According to DFT-LDA, Rh2Ni3 (Immm, no. 71) has a N(E) within ~0.2 eV of E_F of 2.119 states/eV per atom and a highest spin magnetic moment among all atomic sites of 0.000 Bohr magnetons.
At the PBEsol+D3(BJ) level, Sb4S4I3Cl (Cm, no. 8) shows a theoretical band gap of 1.01 eV.
According to r2SCAN meta-GGA, Pd3In (R-3m, no. 166) has an atomic volume of 16.0 Å³/atom.
At the HSE06 hybrid DFT level, MnP-type PdSn shows an atomic volume of 19.3 Å³/atom. As measured, it has a volume of 18.74 Å³/atom (diffraction).
According to DFT (PBEsol), Al2AuZn3 (R-3m) has a lowest zone-center optical phonon frequency (negative if imaginary) of -60.81 cm^-1.
At the r2SCAN meta-GGA level, CdMgSSe (R3m) (-1.5% biaxial strain in the (0001) plane) shows a unit-cell edge length a of 4.113 Å, a cell length c of 41.40 Å, a crystallographic density D_x of 4.070 g/cm^3, an avg. NN distance r_NN of 2.509 Å, a minimum first-shell coordination distance d_min of Cd of 2.538 Å and a longest Cd bond length in the first coordination shell of 2.639 Å.
At the DFT (PBEsol) level, Ti2Zn (P63/mmc) (on the lattice of Ti2Al) shows a N(E) within ~0.2 eV of E_F of 1.721 states/eV per atom, a highest spin magnetic moment among all atomic sites of 0.000 Bohr magnetons, a direction-averaged ω_p of 3.454 eV, a bare in-plane plasma frequency ω_p,ab of 2.840 eV, a ħω_p,c of 4.433 eV and a (ρλ)_avg over directions of 9.014 10⁻¹⁶ Ω m².
At the r2SCAN meta-GGA level, Cd6HfO8 (Fm-3m) (remark: without LO-TO splitting) shows a highest-frequency Γ mode without LO–TO splitting of 599 cm^-1.
According to r2SCAN meta-GGA, Ga6N2P3As (P3m1) (+1% biaxial strain in the (0001) plane) has a unit-cell edge length a of 3.700 Å, a cell length c of 18.06 Å, a crystallographic density D_x of 4.764 g/cm^3, an avg. NN distance r_NN of 2.173 Å, a minimum first-shell coordination distance d_min of N of 1.943 Å and a longest N bond length in the first coordination shell of 2.199 Å.
At the DFT (PBEsol) level, ScPdAs (F-43m, no. 216) shows a C44 of 60.37 GPa, a Hill-averaged Poisson ratio of 0.338, a speed of sound (longitudinal, polycrystalline) of 5.142 km/s, an isotropic aggregate V_S of 2.542 km/s and a Debye temperature from elastic constants of 321.1 K.
At the DFT (PBEsol) level, RhGaS (Pmn21, no. 31) (under uniaxial strain of +2% in the [010] direction, other dimensions fixed) shows a lowest zone-center optical phonon frequency (negative if imaginary) of 81.78 cm^-1.
At the DFT (PBEsol) level, Sr2SiO4 (P21/m, no. 11) (remark: doubtful) shows a harmonic mean of the directional hole effective masses of 3.102 mₑ.
According to MACE-MPA-0 (machine-learned potential), ZrGeO4 (Cmmm) (remark: without LO-TO splitting) has a highest-frequency Γ mode without LO–TO splitting of 742 cm^-1. In experiments on ZrGeO4 (I41/a), the highest zone-centre phonon is 802 cm⁻¹ (powder, Raman spectroscopy).
According to SevenNet-l3i5 (machine-learned potential), Au2Pd2SnSb (I4mm, no. 107) has a lowest zone-center optical phonon frequency (negative if imaginary) of 44.58 cm^-1.
According to DFT-LDA, ordered Hf0.25Zr0.75Zn (Im-3m, no. 229) has a formation energy from the elements of -0.29 eV per atom.
At the DFT-LDA level, Pt3Si (I4/mcm) shows an atomic volume of 14.3 Å³/atom.
At the DFT (PBEsol) level, La2S2Te (Immm, no. 71) (remark: without LO-TO splitting) shows a highest-frequency Γ mode without LO–TO splitting of 264 cm^-1.
According to PET-MAD-S 1.6 (machine-learned potential), Ca8AgPd3 (P422, no. 89) has an atomic volume of 28.5 Å³/atom.
At the HISS level, SrAg4P2 (R-3m, no. 166) (remark: doubtful) shows a theoretical smallest direct gap of 0.212 eV.
At the TASK level, KScSe2 (P-3m1, no. 164) shows a theoretical band gap of 2.36 eV.
At the r2SCAN meta-GGA level, Be4SO3 (Amm2, no. 38) (biaxially strained by -2% in the (001) plane) shows a theoretical band gap of 3.36 eV.
At the rVV10 level, Sn2HfSiO6 (R3, no. 146) shows a C13 of 16.01 GPa, a C33 of 27.88 GPa, a C44 of 13.27 GPa and a Hill-averaged Poisson ratio of 0.249.
At the HSEsol level, AuSbO4 (I-4, no. 82) shows a theoretical band gap of 3.28 eV.
According to HSE06 hybrid DFT, CdTi4SnC2 (P-6m2, no. 187) has a theoretical band gap of 0.00 eV.